According to HSE06, the (010) surface of MoW4Nb (Amm2) (4.7 Å film) has a calculated band gap of 0.00 eV. According to sX-LDA, the (11-20) surface of GaIn2NSb2 (P3m1) (4.1 Å film) has a calculated band gap of 1.70 eV. At the r2SCAN level, the (110) surface of MgSO4 (I4_1/amd) (7.0 Å film) shows a calculated band gap of 5.91 eV. According to r2SCAN, the (001) surface of SnGe2 (Imma) (6.0 Å film, hydrogen-capped) has a calculated band gap of 0.97 eV. At the PBEsol+DMFT level, the (10-10) surface of Pt2Fe (P-62m) (12.7 Å film) shows a calculated band gap of 0.00 eV. At the HSE06 level, the (11-20) surface of NbTa2VC4 (R3m) (6.2 Å film) shows a calculated band gap of 0.00 eV. At the HSE06 level, TaScN2O (Ima2) shows a calculated band gap of 1.62 eV. At the HSE06 level, the (100) surface of HgTlCl3 (Pnma) (9.1 Å film) shows a calculated band gap of 3.82 eV. In the lab, bulk HgTlCl3 (Pnma) shows a band gap of 2.74 eV (single crystal, 292 K, optical absorption edge). According to HSE06, SrLiP (Pnma) has a calculated band gap of 1.87 eV. According to r2SCAN+D4, AgBrCl (P21/m) has a calculated band gap of 0.00 eV. At the HSE06 level, the (110) surface of Pt3RhV2 (Pmm2) (6.6 Å film) shows a calculated band gap of 0.00 eV. At the LDA level, the (10-10) surface of Ga3Pd2Y3Ge (P-62m) (12.7 Å film) shows a calculated band gap of 0.00 eV. According to HSE06, a (110) film of ScAuAg (about 7 Å thick) has a calculated band gap of 0.00 eV. At the HSE06 level, the (10-10) surface of RhKSe2 (P-3m1) (16.5 Å film) shows a calculated band gap of 1.40 eV. According to PBEsol, the (11-20) surface of Cs3Cl2Br (P-3m1) (12.4 Å film) has a calculated band gap of 3.99 eV. At the LDA level, Ga3In3STe5 (Cm) shows a calculated band gap of 0.55 eV.